DFT results

Q: What does r²SCAN give for Ga₄NP₃ [P3m1, No. 156] (+1% uniaxial strain along [1-100])?
A: The volume is 18 Å^3/atom.

Q: What does PBEsol give for AsCu₂PZr₈ [P4/m, No. 83] (at 10 GPa)?
A: The volume is 17 Å^3/atom.

Task: estimate the MACE-MPA-0 (machine-learned potential) result for Au₃TaTe₄ [P4̄2m, No. 111] (+1% biaxial strain in the (001) plane) (remark: doubtful: it relaxed to a cell whose proportions differ from the given one's by over 8%).
Answer: volume 32 Å^3/atom

Task: estimate the PET-OMat-S (machine-learned potential) result for PuRu3C [Pm-3m].
Answer: volume 14 Å^3/atom

Task: estimate the r²SCAN result for NiPt [Amm2] (+1% uniaxial strain along [001]).
Answer: volume 13 Å^3/atom

Q: What does MACE-MPA-0 (machine-learned potential) give for FeHg₂SeTe₂ [C2/m, No. 12] (remark: doubtful: the cells may differ in a second way, such as a distortion that only some of them made, so their differences needn't come from the stated change)?
A: The volume is 27 Å^3/atom.

Q: What does PET-MAD-S 1.6 (machine-learned potential) give for AuCu₃Sn₄ [P3̄m1, No. 164] (-1% uniaxial strain along [11-20])?
A: The volume is 20 Å^3/atom.

Q: What does PET-OMAD-S (machine-learned potential) give for Ti2V2C3 [R3m]?
A: The volume is 10 Å^3/atom.

Q: What does LDA give for Ti4RuAu [P4/mmm]?
A: The volume is 15 Å^3/atom.

Task: estimate the rVV10 result for thiourea (CH₄N₂S) [Pnma, No. 62] (at 4 GPa).
Answer: volume 9 Å^3/atom
Measurements on CH4N2S (Pnma) at ambient pressure find a volume of 11.27 Å³/atom (diffraction).

Q: What does PBEsol give for CdCu₇ [Fm3̄m, No. 225]?
A: The volume is 12 Å^3/atom.

Task: estimate the MACE-MPA-0 (machine-learned potential) result for Mn4NiC2As [P-6m2].
Answer: volume 11 Å^3/atom

Q: What does PET-OMat-S (machine-learned potential) give for Ge₃PbTe₄ [Pm, No. 6]?
A: The volume is 30 Å^3/atom.

Q: What does PBEsol give for NbCo4Al3 [I4/mmm] (+1% biaxial strain in the (001) plane)?
A: The volume is 12 Å^3/atom.

Task: estimate the rMS-RPBEl result for Co₂MoW [P4/mmm, No. 123].
Answer: volume 13 Å^3/atom

Q: What does PBEsol give for Ag₅La₄Zn [Amm2, No. 38]?
A: The volume is 25 Å^3/atom.